First-principles data

At the LDA level, the neutral In vacancy (site 2 of 2) in AlGa<sub>2</sub>In<sub>2</sub>N<sub>5</sub> [No. 160] (40-atom cell) (remark: doubtful: the moment doesn't fit the electron count, so bands are partly filled on this k-mesh) shows a total magnetic moment per cell of 0.713 μB and a maximum local spin moment of 0.081 μB. At the HSE06 level, Sn<sub>3</sub>S<sub>4</sub>Te<sub>2</sub> [No. 156] shows a theoretical E<sub>g</sub> of 0.00 eV. At the PBEsol level, a neutral native N interstitial in TiHfN<sub>2</sub> [No. 123] (32-atom cell) shows a near-Fermi-level density of states (DOS, window half-width ≈ 0.4 eV) of 0.352 states/eV per atom. At the PBE level, the (10-10) PtNi surface [No. 166] (6.3 Å film) shows a magnetization M of 0.55 μ_B/atom. According to PBEsol, a film with its surfaces parallel to the (311) planes of Au (about 9 Å thick) has a near-Fermi-level density of states (DOS, window half-width ≈ 0.2 eV) of 0.322 states/eV per atom. According to RPBE, the (010) MgSi surface [No. 2] (11.5 Å film) has a theoretical E<sub>g</sub> of 0.00 eV. At the r²SCAN level, the (001) Al<sub>9</sub>Ir<sub>2</sub> surface [No. 14] (4.4 Å film) (remark: doubtful: it includes the strain energy of another functional's geometry) shows an E<sub>surf</sub> of 1.70 J/m^2. In the lab, Fe6TiGe6 (P6/mmm) shows a = 5.024, c = 8.01 Å (Fe3Mn4Ge6 type, polycrystal, X-ray diffraction). At the PBE level, Fe<sub>6</sub>TiGe<sub>6</sub> [No. 191] shows a length of lattice vector a of 5.024 Å and a c lattice constant of 8.066 Å. According to PW91, Cd<sub>8</sub>TeSe<sub>7</sub> [No. 156] has an electron effective mass of 0.05 mₑ. At the rSCAN level, Cd<sub>4</sub>H<sub>5</sub>F<sub>3</sub> [No. 215] shows a cell volume per atom of 11.8 Å3/atom. At the AM05 level, Cu substituting for Zn (site 5 of 5) in Mg2Zn5O7 [R3m] (1 in 15) shows a theoretical max. energy gap near E<sub>F</sub> of 0.375 eV and a theoretical electronic gap between occupied and empty levels of 0.000 eV. As measured, Mn2LaSi2 (I4/mmm) has a volume of 18.03 Å³/atom (diffraction). At the PET-OMat-S (machine-learned potential) level, Mn<sub>2</sub>LaSi<sub>2</sub> [No. 139] shows a cell volume per atom of 17.1 Å3/atom.